Compound & Space group & Case & Theory & Remark & Result & experimental value \\
\hline
BaAgTiNbO6 & F-43m & - & HSE06 hybrid DFT & - & theoretical band gap 2.83 eV & - \\
RaTl & Cmcm & - & r2SCAN meta-GGA & - & volume 45.1 Å³ per atom & - \\
Cs2GeO3 & C2/m & temperature: 300 & Boltzmann equation in the hybrid HSE06 & - & mean width of the phonons, as a share of their frequency, at 300 K by the Boltzmann equation in HSE06 13.34 % & - \\
KCuGeS3 & C2/c & - & r2SCAN meta-GGA & - & volume 22.6 Å³ per atom & - \\
Cr4CN3 & P-6m2 & (21-31) surface & r2SCAN meta-GGA & - & surface energy 2.36 J/m² & - \\
Dy$_{6}$MgSc$_{2}$HfSe$_{11}$S$_{3}$ & P2/m, No. 10 & - & r2SCAN+rVV10 & 4f levels left out & theoretical band gap 0.00 eV & - \\
FeCo$_{2}$B$_{3}$ & Cmcm, No. 63 & double counting: fixed, bands: r2scan, kelvin: 600 & r2SCAN+DMFT at 600 K with a fixed double counting & with mostly assumed scattering & paramagnet's electronic thermal conductivity at 600 K by DMFT 17.0 W/(m K) & - \\
AuS$_{3}$O$_{9}$F$_{3}$ & P2$_{1}$/c, No. 14 & - & HSE06+D3 & - & formation energy -1.21 eV per atom & - \\
Na$_{2}$In$_{2}$Bi$_{2}$Sb$_{5}$As & P2$_{1}$/m, No. 11 & temperature: 600, bands: hse06, carriers: electrons, doping: 19 & r2SCAN's bands fitted to HSE06's (with spin-orbit coupling) & - & band gap of the bands used, in HSE06 with spin-orbit coupling 0.47 eV & - \\
TiGeO$_{4}$ & P2$_{1}$/c, No. 14 & - & r2SCAN meta-GGA & - & electronic permittivity 5.56; lowest optical vibration at Γ 67 cm⁻¹; highest vibration at Γ, with the longitudinal shift 822 cm⁻¹; lowest polar vibration 67 cm⁻¹; static birefringence 7.97 & - \\
AlNbO$_{4}$ & I4$_{1}$md, No. 109 & temperature: 300 & HSE06 hybrid DFT & - & lattice thermal conductivity in its best direction at 300 K by the Boltzmann equation in HSE06 7.00 W/(m K); mean lattice thermal conductivity with one isotope of each element at 300 K by the Boltzmann equation in HSE06 6.69 W/(m K); share of the heat-carrying phonons' scattering that is by four-phonon collisions at 300 K by the Boltzmann equation in HSE06 10.8 %; free path beyond which half of the heat is carried at 300 K by the Boltzmann equation in HSE06 11.0 nm; lattice thermal conductivity along a at 300 K by the Boltzmann equation in HSE06 7.00 W/(m K); lattice thermal conductivity along b at 300 K by the Boltzmann equation in HSE06 7.00 W/(m K) & AlNbO4 (C2/m): thermal conductivity = 2 W/(m K) (polycrystal, 90.6% dense, 298 K, laser flash with DSC heat capacity) \\
antifluorite Mg2Sn & Fm-3m & - & r2SCAN+rVV10 & - & bulk modulus 47 GPa & bulk modulus = 41.3 GPa (single crystal, from measured single-crystal elastic constants) \\